LMBJ run on MoCa2SeO8 in No. 82, +5.4% shear strain between [110] and [001] finished: calculated bandgap energy = 4.72 eV
GW (G0W0 from r2SCAN) run on Ga2TeSe in No. 164, P-3m1 order with 17% unlike pairs finished: calculated bandgap energy = 1.30 eV; vs experiment: GaTe0.5Se0.5 (alloy, monoclinic, C2/m): band gap 1.8 eV (nanostructure, photoluminescence)
HSE06 hybrid DFT run on Nb4Hf in No. 12 finished: calculated bandgap energy = 0.00 eV
HSE06 hybrid DFT run on MnSn3O8 in R-3m finished: calculated bandgap energy = 2.61 eV